Computed values

| formula | symmetry | system | experiment | functional | remark | result |
|---|---|---|---|---|---|---|
| PtIr7Ge7Si | Cm | - | - | PBEsol | - | ρ 14.09 g/cc; avg. NN distance r_NN 2.454 angstrom; lattice constant a 12.55 angstrom; b lattice parameter 7.006 angstrom; lattice constant c 5.569 angstrom; conventional unit cell angle β 90.15 degrees |
| Te (tellurium) | C2/m, no. 12 | - | Te (P3121): volume = 34.00 Å³/atom (diffraction) | PBE+D3(BJ) | - | V/N 31.3 A^3/atom |
| TaSn2S3Se3 | P3m1 | - | - | PBE+D3(BJ) | - | V/N 22.5 A^3/atom |
| purple plague (gold dialuminide) | - | - | a = 6.012 Å (fluorite), density = 7.5 g/cm³ (C1) | PBEsol | - | lattice constant a 6.001 angstrom; ρ 7.711 g/cc; avg. NN distance r_NN 2.599 angstrom; minimum first-shell distance around Au 2.599 angstrom; largest Au–ligand distance in the first coordination shell 2.599 angstrom |
| MoS2 | - | sheet, +3% uniaxial strain along a shortest lattice vector | - | r²SCAN | - | m_e* 0.40 m0 |
| GaAlN₂ | Pmn2₁, no. 31 | under uniaxial strain of +2.4% in the [100] direction | - | WC | - | hole conductivity effective mass (directional harmonic mean) 0.561 m0 |
| CdCu₃S₄ | P3m1, no. 156 | - | - | PBEsol | - | DOS within ~0.4 eV of E_F 0.669 states/eV per atom |
| vacancy-ordered double perovskite cesium hexabromostannate(IV) | Fm-3m, no. 225 | - | highest zone-centre phonon = 222 cm⁻¹ (298 K, nu3 (t1u) mode) | PBE+D3(BJ) | without LO-TO splitting | highest Γ-point phonon frequency 200 1/cm |
| TiWVC₂ | R3m, no. 160 | - | - | LDA | - | DOS within ~0.2 eV of E_F 0.458 states/eV per atom |
| KLaIrO₄ | I4mm, no. 107 | biaxial ε_∥ = +1.5%, (110) plane | - | PBEsol | - | DOS within ~0.2 eV of E_F 0.530 states/eV per atom; ΔE vs. the undeformed cell 4.378 meV per atom; average in-plane stress (tensile positive) 3.501 GPa |
| FeCoNi₂ | F-43m, no. 216 | at 6 GPa | - | EAM (force field) | - | V/N 10.9 A^3/atom |
| Cd₅ZnSSe₅ | Cm, no. 8 | under uniaxial strain of -1.2% in the [010] direction | - | r²SCAN | - | V/N 27.1 A^3/atom |
| Ba₂MnHgS₄ | P4/mmm, no. 123 | alternating spin-up and spin-down (100) planes | - | HSE03 | - | calculated band gap 0.00 eV |
| HfGe₅N₈ | I-4, no. 82 | - | - | PBEsol | doubtful | hole conductivity effective mass (directional harmonic mean) 1.043 m0 |
| PdCoOS | R3m, no. 160 | biaxial ε_∥ = -2%, (11-20) plane | - | PBEsol | doubtful | DOS within ~0.2 eV of E_F 0.357 states/eV per atom |
| MgZnSe₂ | Cm, no. 8 | - | - | LDA | - | hole conductivity effective mass (directional harmonic mean) 0.348 m0 |